First-principles data

## MoAsP (space group C2/m)
revTPSS results
DOS within ~0.2 eV of E_F: 0.375 states/eV per atom

## MgHg₂Zn₃Se₆ (space group P3m1)
PET-OMAD-S+D3(BJ) (machine-learned potential) results
E_f: -0.5 eV atom⁻¹

## Nb2Pt3 (space group I4/mmm)
r2SCAN results
E_f: -0.7 eV atom⁻¹

## TiAu4 (space group I4/m), -0.75% uniaxial strain along [100]
MACE-MPA-0 (machine-learned potential) results
strain energy: 0.243 meV/atom
uniaxial stress σ (positive in tension): -0.591 GPa

## Ag2CdI4 (space group P-42m)
PBEsol results
K_0: 16 GPa

## CdZn3S2Se2 (space group R3m)
PBEsol results
lowest zone-center optical phonon frequency (negative if imaginary): 34.37 cm^-1

## ordered Zr₂Si₀.₅Sn₀.₅ (space group I422)
PBEsol results
bulk resistivity × MFP, basal plane: 26.99 10⁻¹⁶ Ω m²
ρ × λ parallel to the c axis: 14.49 10⁻¹⁶ Ω m²
VRH Poisson's ratio: 0.229
longitudinal wave speed c_L in a polycrystal: 5.794 km/s
v_t (polycrystal): 3.436 km/s
Debye temperature (elastic): 413.6 K

## ordered InP₀.₂₅As₀.₂₅Sb₀.₅ (space group R3m)
PET-OMat-S+D3(BJ) (machine-learned potential) results
K_0: 47 GPa

## Sm₂SbO₂ (space group I4/mmm)
SevenNet-l3i5 (machine-learned potential) results
lowest zone-center optical phonon frequency (negative if imaginary): 64.55 cm^-1

## TiGeAs (space group I4mm)
PET-OMat-S (machine-learned potential) results
lowest zone-center optical phonon frequency (negative if imaginary): 115.9 cm^-1

## TiPd (space group Pmma), in the unit cell of TiAg
r2SCAN results
lowest zone-center optical phonon frequency (negative if imaginary): 64.90 cm^-1

## ScAu₂Ga₄ (space group R-3m)
r2SCAN results
theoretical bandgap: 0.0 eV

## Sc₂GaN₃ (space group P2₁/m)
LDA results
remark: doubtful: it includes the strain energy of another functional's geometry
E_f: -1.6 eV atom⁻¹

## ordered ZnYCuAs₁.₅P₀.₅ (space group Cm), (001) biaxial strain, ε = -2%
PET-OMAD-S (machine-learned potential) results
lowest zone-center optical phonon frequency (negative if imaginary): 58.72 cm^-1

## LaNi3Cu2 (space group P6/mmm)
MACE-MPA-0 (machine-learned potential) results
V/N: 15 Å³ per atom

## ordered W₀.₅Mo₀.₅Pt₂ (space group P4/mmm), under uniaxial strain of +0.8% in the [001] direction
optB88-vdW results
theoretical bandgap: 0.0 eV

## TiIrAl₃ (space group P3m1)
r2SCAN+rVV10+SOC results
V/N: 17 Å³ per atom

## Cs₂Rb₄OTe₂ (space group C2/m)
HSE06 results
theoretical bandgap: 2.5 eV

## NaRhS₂ (space group P-3m1), under uniaxial strain of +2% in the [11-20] direction
WC results
theoretical E_g^dir: 0.941 eV

## Nb₅Cr (space group Cmmm)
r2SCAN results
V/N: 17 Å³ per atom

## ordered Mg₀.₆Hg₀.₄O (space group I4/mmm)
HSE06 results
remark: doubtful: it includes the strain energy of another functional's geometry
E_f: -1.6 eV atom⁻¹

## NbIr (space group P2₁/m)
LDA results
V/N: 16 Å³ per atom
measured: NbIr (P4/mmm): volume = 15.65 Å³/atom (diffraction)

## Mg₄S₅O₃ (space group R3)
r2SCAN results
harmonic average of the effective mass of holes over crystal directions: 1.579 m_e
highest phonon frequency at q = 0 for the cell used in the calculation: 656.7 cm^-1
mixing energy relative to MgO₂ and MgS₂ in the Pa-3 structure: 28.43 meV/atom

## Ca₃SSe₂ (space group P-3m1), at a pressure of 0.5 GPa
HSE06+BSE results
refractive index n at 589 nm with electron-hole interaction: 2.486